r²SCAN run on YZr3 in Cmcm finished: width of hyperbolic range = 0.00 eV, mean interband ε2 from 800 to 2500 nm = 42
r²SCAN run on hexagonal scandium hafnium iron arsenide (Sc3Hf3FeAs2) in P-62m, No. 189 finished: calculated band gap with spin-orbit coupling = 0.00 eV
r2SCAN+U run on cubic potassium lead hexanitronickelate(II) in Fm-3, No. 202 finished: volume = 13.4 Å³/atom; vs measured: volume = 13.45 Å³/atom (diffraction)
r2SCAN+rVV10 shifted to the HSE06 gap run on monoclinic strontium calcium lead sulfide (Sr2CaPbS4) in P2/m, No. 10 finished: onset of direct absorption at 1 per μm = 3.40 eV, calculated onset above band gap = 0.33 eV, onset of direct absorption at 10 per μm = 3.98 eV, direct absorption at 589 nm = 0.00 per μm, efficiency of an ideal solar cell 0.5 μm thick by direct absorption = 1.6 %
HSE06 run on orthorhombic lithium strontium protactinium sulfide (LiSr2PaS5) in Cmc21, No. 36 finished: calculated least direct gap = 2.41 eV, calculated band gap with spin-orbit coupling = 2.29 eV, calculated least direct gap with spin-orbit coupling = 2.38 eV
r2SCAN + spin-orbit coupling run on orthorhombic intermetallic MnIr3 in Pmmm, No. 47 finished: magnetic anisotropy constant = 10.8 MJ/m³, magnetic anisotropy energy = 3.8 meV per magnetic atom
r2SCAN+U run on Ag3PuCl6 in R-3 finished: field gradient Vzz (Cl) = 4.09 ×10²¹ V/m², field gradient's asymmetry (Cl) = 0.79, quadrupole coupling size (Cl) = 8.08 MHz, highest NQR line (Cl) = 4.44 MHz
r²SCAN run on cubic lanthanum ruthenium phosphide (LaRuP) in P213, No. 198 (remark: elastically unstable) finished: density = 7.23 g/cm³
r²SCAN run on tetragonal ZnSr2SbO6 in I4/m, No. 87 finished: electrons per atom (filled shells, Zn 3d) = 9.9, band centre from the Fermi level (filled shells, Zn 3d) = -4.50 eV, electrons per atom (filled shells, Sb 5s) = 0.6, band centre from the Fermi level (filled shells, Sb 5s) = -7.72 eV, electrons per atom (filled shells, Sb 5p) = 1.0, band centre from the Fermi level (filled shells, Sb 5p) = -4.28 eV
r²SCAN run on Au2CuAl in P4/mmm finished: quadrupole coupling size (Al) = 1.71 MHz, highest NQR line (Al) = 0.514 MHz
r²SCAN run on tetragonal barium neodymium palladium oxide (BaNd2PdO5) in P4/mbm, No. 127 finished: electrons per atom (filled shells, Ba 5p) = 5.9, band centre from the valence band top (filled shells, Ba 5p) = -11.61 eV, electrons per atom (filled shells, Nd 5d) = 1.3, band centre from the valence band top (filled shells, Nd 5d) = -2.83 eV, electrons per atom (filled shells, Pd 4d) = 8.5, band centre from the valence band top (filled shells, Pd 4d) = -2.24 eV
r²SCAN run on tetragonal ordered RhIn0.5Al0.5 in P4/mmm, No. 123 finished: mean interband ε2 from 800 to 2500 nm = 21
r2SCAN+rVV10 run on orthorhombic yttrium indium phosphide (Y3InP) in Pnma, No. 62 finished: electrons per atom (filled shells, P 3p) = 3.9, band centre from the Fermi level (filled shells, P 3p) = -3.16 eV
r²SCAN run on tetragonal strontium magnesium osmium oxide (Sr2MgOsO6) in I4/m, No. 87 finished: permittivity at 633 nm (ε1) = 5.2, permittivity at 633 nm (ε2) = 0.11
r²SCAN run on tetragonal intermetallic CoRu3Ga4 in P4/mmm, No. 123 finished: mean Bader charge (Co) = -0.24 e, mean Bader charge (Ru) = -0.59 e, mean Bader charge (Ga) = 0.50 e
r2SCAN+rVV10 run on K4Mg3Cl10 in I4/mmm finished: electron density of states mass = 0.47 m_e, effective density of conduction states at 300 K = 8e+18 per cm³, distance to the next conduction band = 0.25 eV, hole mass = 3.8 m_e, hole density of states mass = 6.8 m_e, effective density of valence states at 300 K = 4.5e+20 per cm³